1. Y3Cu3Sb4 (space group I-43d): DFT (r2SCAN) zz component of the Sb electric-field-gradient tensor in its principal axis system -16.6 ×10²¹ V/m², Sb-site field-gradient asymmetry parameter 0.00, modulus of the antimony nuclear quadrupole coupling e²Qq/h 218 MHz, max. NQR freq. (Sb) 65.5 MHz
2. Chevrel phase Mo6EuS8: DFT (r2SCAN) cell volume per atom 19 Å³/atom; vs experiment: volume = 18.62 Å³/atom (112 K, diffraction)
3. Sn4PdRh3Ba2 (space group P-4m2): DFT (r2SCAN) spectral width of the indefinite-permittivity range 0.00 eV, mean imaginary part of the interband dielectric function from 800 to 2500 nm 36
4. GaCuPd2Sc4 (space group R-3m): DFT (r2SCAN) worst-axis resistivity scaling figure of merit ρ0 × λ 12.9 ×10⁻¹⁶ Ω m²
5. Pu3PaCs3Se8 (space group R-3m): r²SCAN+rVV10 cell volume per atom 36 Å³/atom
6. Pt5Ru3 (space group P4/mmm): DFT (r2SCAN) per-atom electron population of the occupied Ru(4d) states 7.2, ruthenium 4d band centre (filled states only, Fermi level at zero) -3.07 eV, per-atom electron population of the occupied Pt(5d) states 8.8, platinum 5d band centre (filled states only, Fermi level at zero) -4.03 eV
7. Ni2DyB2C (space group I4/mmm): DFT (r2SCAN) ΔHf -0.6 eV/atom
8. NbTlLi2S4 (space group I-42m): DFT (r2SCAN) calculated Eg 1.9 eV
9. ThAgCsSe3 (space group Cmcm): r²SCAN+rVV10 a-axis hole mass mh,a 0.42 m0, c-axis hole effective mass 1.5 m0, hole eff. mass (b direction) 15 m0
10. Cu3LaBa2O6 (space group P4/mmm): DFT (r2SCAN) bulk modulus K 101 GPa
11. Ir2RhV3 (space group P4/mmm): DFT (r2SCAN) interband imaginary permittivity ε″ at 3 eV 27, interband imaginary permittivity ε″ at 5 eV 11
12. Ag2NiNpO6 (space group R-3): r²SCAN+U per-atom electron population of the occupied Ag(4d) states 9.7, silver 4d band centre (filled states only, Fermi level at zero) -2.05 eV, per-atom electron population of the occupied Ni(3d) states 8.1, nickel 3d band centre (filled states only, Fermi level at zero) -3.03 eV, per-atom electron population of the occupied Np(6d) states 1.8, neptunium 6d band centre (filled states only, Fermi level at zero) -4.29 eV
13. CuTb2Ge4O12 (space group P-1): hybrid DFT (HSE06) (remark: 4f levels left out) calculated direct gap Eg^dir 4.49 eV
14. Y5Si3N9 (space group Cmce): hybrid DFT (HSE06) calculated direct gap Eg^dir 3.04 eV, calculated energy gap including spin-orbit interaction 3.02 eV
15. CsGeVI6 (space group C2): r²SCAN+U+rVV10 shifted to the HSE06 gap calculated energy difference ΔE (absorption onset minus band gap) 0.05 eV, direct absorption onset at α = 10 μm⁻¹ 2.55 eV, direct contribution to the absorption coefficient at 589 nm 1.1 per μm, ideal solar cell efficiency for a 0.5 μm thick absorber with direct absorption only 15.3 %
16. Sn4Au3NiLa2 (space group P-4m2): DFT (r2SCAN) interband imaginary permittivity ε″ at 3 eV 14, interband imaginary permittivity ε″ at 5 eV 7.8
17. C20H12N4NiS8 (space group P-1): hybrid DFT (HSE06) calculated direct gap Eg^dir 0.57 eV
18. Nd2MoO10Se2 (space group P-1): DFT (r2SCAN) bulk modulus K 72 GPa
19. Na2Mg(SO4)2·16H2O (space group P-1): r²SCAN+rVV10 me* (3° from c*) 0.57 m0, electron effective mass perpendicular to that direction 0.54 m0
20. PuCr2K2S6 (space group C2/m): DFT (r2SCAN) electron DOS effective mass 4.6 m0, electron effective density of states (Nc) at room temperature 2.5e+20 per cm³, energy offset of the next same-spin conduction band 0.10 eV, separation between the spin-up and spin-down conduction band minima 1.23 eV, effective hole mass 6.5 m0, mh* (DOS) 5.0 m0
21. C15 Fe2Zr: DFT (r2SCAN) magnetic moment on the zirconium atom -0.72 μ_B, magnetic moment on the iron atom 2.51 μ_B; vs experiment: ordered moment = -0.32 μB (single crystal, for Zr, 4.2 K, polarized and unpolarized neutron diffraction), ordered moment = 1.56 μB (MgCu2 type, for Fe)
22. InZn5 (space group Cmmm): DFT (r2SCAN) unscreened Drude ħω_p 11.82 eV, minimum unscreened ħω_p over polarizations 11.59 eV, position of the lowest plasmon resonance 11.81 eV, localized surface plasmon resonance quality factor −ε1/ε2 at 633 nm 3.9, solar absorptance of an opaque sample 9 %, VLT (10 nm film) 20 %
23. GaY6Se4 (space group Cmcm): r²SCAN+rVV10 minimum yttrium–selenium bond distance d_min 2.79 Å, minimum yttrium–gallium bond distance d_min 2.94 Å
24. Y6SiAs2S3 (space group C2/m): DFT (r2SCAN) interband imaginary permittivity ε″ at 0.5 eV 3.5, interband imaginary permittivity ε″ at 0.75 eV 1.4, interband imaginary permittivity ε″ at 1 eV 1.6, interband imaginary permittivity ε″ at 1.25 eV 2.2, interband imaginary permittivity ε″ at 1.5 eV 3.4, interband imaginary permittivity ε″ at 2 eV 5.8